Computed values

- TaTiSi4 (space group F222, orthorhombic), Sc atom occupying a Ti lattice site (Sc_Ti), 1 in 6: r2SCAN density of states within about 0.4 eV of the Fermi energy 0.248 states/eV per atom
- Al5P4As (space group Imm2, orthorhombic): PBEsol volume 21.0 Å³ per atom
- (11-20) GaScN2 surface (space group R-3m, rhombohedral), 7.7 Å film: PBE (remark: doubtful: it includes the strain energy of another functional's geometry) surface energy 2.12 J/m2
- AlGa2InP4 (space group Amm2, orthorhombic), neutral In-on-Al antisite (In_Al), 32-atom cell, from the pure elements: PBEsol ΔEf 0.73 eV
- (100) InSc5N6 surface (space group C2/m, monoclinic), 4.8 Å film: PBE mean distance to the closest neighbouring atom 2.218 angstrom, film thickness t from the outermost nuclear positions 3.243 angstrom, minimum interatomic distance 2.174 angstrom
- Al3GaO6 (space group R3, rhombohedral), Zn atom occupying an Al lattice site (Zn_Al) (site 1 of 3), 1 in 12: r2SCAN total spin moment ms of the cell 1 Bohr magnetons, highest spin magnetic moment among all atomic sites 0.117 Bohr magnetons
- (110) fluorite-type strontium difluoride surface, 8.2 Å film: PBE VBM depth below vacuum 6.11 eV [measured: SrF2 (Fm-3m): ionisation energy = 10.96 eV (printed as work function, Fermi energy plus half the gap)]
- orthorhombic calcium dichloride (space group Pnnm, orthorhombic), Sb atom occupying a Ca lattice site (Sb_Ca), 25% Sb: PW91 total spin moment ms of the cell 1 Bohr magnetons, highest spin magnetic moment among all atomic sites 0.364 Bohr magnetons
- SnGeBi4Te8 (space group C2/m), sheet, 1 layer: rev-vdW-DF2 energy of cleavage 0.33 J/m2
- GeSi11 (space group P-4m2, tetragonal), neutral missing Ge atom (v_Ge), 48-atom cell, Si-rich: SevenNet-l3i5 (machine-learned potential) ΔEf 2.39 eV
- NbSSe (space group R3m, rhombohedral), 2D sheet, 3 layers: PBE+D2 (remark: doubtful) work function Φ 5.84 eV
- Al7Cu (space group C2/m, monoclinic), neutral missing Cu atom (v_Cu), 32-atom cell, Al-rich: r2SCAN ΔEf 0.77 eV
- (11-20) rhombohedral perovskite AlBiO3 surface, 10.7 Å film: HSE06@PBE calculated minimum direct band gap 3.416 eV
- alpha-trisilicon tetranitride: r²SCAN+rVV10 calculated largest energy gap near the Fermi level 5.261 eV, calculated electronic gap between occupied and empty levels 5.261 eV [measured: optical gap = 5.6 eV (powder, diffuse reflectance edge)]
- In6Te7Se (space group R3m), far pair: rVV10 E_int of the pair (< 0 for attraction) -0.019 eV
- As2Te3 (diarsenic tritelluride) (space group C2/m, monoclinic), Mg atom occupying an As lattice site (Mg_As) (next to 6 Te), 1 in 12: r²SCAN+rVV10 substitution energy -1.42 eV